Benchmark for CH4Co2O7P2 (C2/c)

Volume. Calculations give 10.19 Å³/atom with r2SCAN+rVV10. Measurements give 10.36 Å³/atom (293 K, diffraction).